PBE predicts that ordered W$_{0.5}$Mo$_{0.5}$TaS$_{4}$ in P3m1 has a calculated band gap E$_{g}$ of 0.00 eV.
r2SCAN predicts that AgBa$_{3}$N in P6$_{3}$/mmc has a calculated band gap E$_{g}$ of 0.00 eV.
In the lab, unstrained Se (P3121) shows a band gap of 1.8 eV (0 K). PBE+D3(BJ) gives t-Se ((11-20) biaxial strain, ε = +1.2%) a calculated band gap E$_{g}$ of 0.36 eV.
In experiments on unstrained Mo0.5W0.5S2 (alloy, P63/mmc), the band gap is 1.4 eV (photoluminescence at ambient conditions). r2SCAN predicts that ordered Mo$_{0.5}$W$_{0.5}$S$_{2}$ in P-6m2 ((0001) biaxial strain, ε = +1%) has a calculated band gap E$_{g}$ of 0.81 eV.
PBEsol predicts that Mo2SeTe3 in P3m1 has a calculated band gap E$_{g}$ of 0.38 eV.
r2SCAN gives Co$_{3}$PtSi$_{8}$ in C2/m a calculated band gap E$_{g}$ of 0.00 eV.
PBE predicts that CdSnTe$_{2}$ in C2/m (fixed SnGeTe$_{2}$ cell) has a calculated band gap E$_{g}$ of 0.00 eV.
rev-vdW-DF2+U predicts that ordered Cd$_{0.6}$Hg$_{0.2}$Zn$_{0.2}$Se in Cc has a calculated band gap E$_{g}$ of 0.24 eV.
LDA+U predicts that B$_{2}$O$_{7}$SrTi$_{2}$ in R32 (uniaxially strained by +3% along [11-20], zero transverse strain) has a calculated band gap E$_{g}$ of 0.39 eV.
PBE gives RbCaBr2I in Pmma a calculated band gap E$_{g}$ of 3.52 eV.
In experiments on unstrained MgSiO3 (enstatite, Pbca), the band gap is 8.8 eV (300 K, normal-incidence specular reflectance). PBE0@PBE predicts that MgSiO3 in C2/m (+3% biaxial strain in the (100) plane, other dimensions held) has a calculated band gap E$_{g}$ of 6.88 eV.
Measurements on MgZn2 (phase not stated) find a band gap of 0 eV (metallic, no gap). RPBE gives C15 MgZn$_{2}$ in Fd-3m a calculated band gap E$_{g}$ of 0.00 eV.
HSE06 gives an ultrathin sheet of AsClTe a calculated band gap E$_{g}$ of 2.74 eV.
HSE06@PBE predicts that ordered Na$_{0.5}$Li$_{0.5}$NbO$_{3}$ in R3 (uniaxially strained by +2% along [0001]) has a calculated band gap E$_{g}$ of 5.09 eV.
HSE06@PBE predicts that SnSi2Ge3 in Imm2 (-0.5% uniaxial strain along [001]) has a calculated band gap E$_{g}$ of 0.80 eV.
Measurements on AlN (P63mc) find a band gap of 6.2 eV (wurtzite, 298 K). GW (G0W0 from PBE) gives wurtzite AlN a calculated band gap E$_{g}$ of 5.58 eV.